crystal & symmetry & expt. & theory & result \\
\hline
LaTi2Al20 & Fd-3m & volume = 17.52 Å³/atom (298 K, diffraction) & LAK & volume 17.2 Å³ per atom \\
C15 ZrCo2 & - & a = 6.9 Å (C15) & DFT (PBEsol) & lattice constant a 6.803 Å \\
CdMoTeO6 & P-421m & volume = 14.07 Å³/atom (293 K, diffraction) & DFT (PBE) & volume 15.0 Å³ per atom \\
rock-salt LaSb & Fm-3m & formation enthalpy = -261.1 kJ/mol (300 K, direct-reaction isoperibol calorimetry) & r2SCAN+D4 & formation energy -1.53 eV per atom \\